Calculated properties

- filled skutterudite PrFe4P12: HSE06 isotropic shear modulus 133 GPa, isotropic Young's modulus 315 GPa, isotropic Poisson's ratio 0.188, elastic constant C11 355 GPa, elastic constant C12 75.5 GPa, elastic constant C13 75.5 GPa
- CaWO4 (space group I4_1/a, no. 88): BLYP isotropic shear modulus 31.2 GPa, isotropic Young's modulus 81.2 GPa, isotropic Poisson's ratio 0.303, elastic constant C11 122 GPa, elastic constant C12 44.4 GPa, elastic constant C13 44.7 GPa; vs expt.: shear modulus 37.18 GPa (tetragonal, 295 K, Hill average of measured adiabatic single-crystal elastic constants), Young's modulus 96 GPa, Poisson's ratio 0.293 (tetragonal, 295 K, Hill average of single-crystal elastic constants), C11 152.3 GPa (1.5 K, ultrasound velocities), C12 55.4 GPa (single crystal, 293 K), C13 39.2 GPa (tetragonal, single crystal, 298 K)
- CsCl-type YMg: revTPSS isotropic shear modulus 23.6 GPa, isotropic Young's modulus 60.0 GPa, isotropic Poisson's ratio 0.268, elastic constant C11 56.2 GPa, elastic constant C12 36.6 GPa, elastic constant C13 36.6 GPa; vs expt.: shear modulus 26.8 GPa (Voigt average from measured stiffnesses), C11 53.3 GPa, C12 36.4 GPa
- cubic Laves phase LaAl2 (space group Fd-3m): revPBE+D3 isotropic shear modulus 51.8 GPa, isotropic Young's modulus 126 GPa, isotropic Poisson's ratio 0.215, elastic constant C11 154 GPa, elastic constant C12 33.3 GPa, elastic constant C13 33.3 GPa; vs expt.: C11 144 GPa
- CaGeO3 perovskite (space group Pnma, no. 62): B3LYP isotropic shear modulus 109 GPa, isotropic Young's modulus 274 GPa, isotropic Poisson's ratio 0.253, elastic constant C11 317 GPa, elastic constant C12 121 GPa, elastic constant C13 102 GPa; vs expt.: shear modulus 109 GPa (perovskite, isotropic aggregate value)
- Ta2AlC MAX phase: vdW-DF2 isotropic shear modulus 107 GPa, isotropic Young's modulus 266 GPa, isotropic Poisson's ratio 0.248, elastic constant C11 296 GPa, elastic constant C12 106 GPa, elastic constant C13 121 GPa; vs expt.: shear modulus 121 GPa (211 MAX phase), Young's modulus 292 GPa (211 MAX phase), Poisson's ratio 0.2 (211 MAX phase)
- alpha-MoSi2 (space group I4/mmm): r2SCAN0 isotropic shear modulus 218 GPa, isotropic Young's modulus 503 GPa, isotropic Poisson's ratio 0.152, elastic constant C11 471 GPa, elastic constant C12 122 GPa, elastic constant C13 99.6 GPa; vs expt.: shear modulus 191 GPa, Young's modulus 407 GPa (ceramic, sintered), Poisson's ratio 0.17 (ceramic), C11 417 GPa, C12 115 GPa (C11b, single crystal, 0 K values), C13 83.8 GPa
- CsCl-type LaAg: revPBE isotropic shear modulus 14.8 GPa, isotropic Young's modulus 40.2 GPa, isotropic Poisson's ratio 0.356, elastic constant C11 58.3 GPa, elastic constant C12 40.6 GPa, elastic constant C13 40.6 GPa; vs expt.: C11 60.3 GPa (270 K, elastic constant measurement), C12 43.2 GPa (270 K, elastic constant measurement)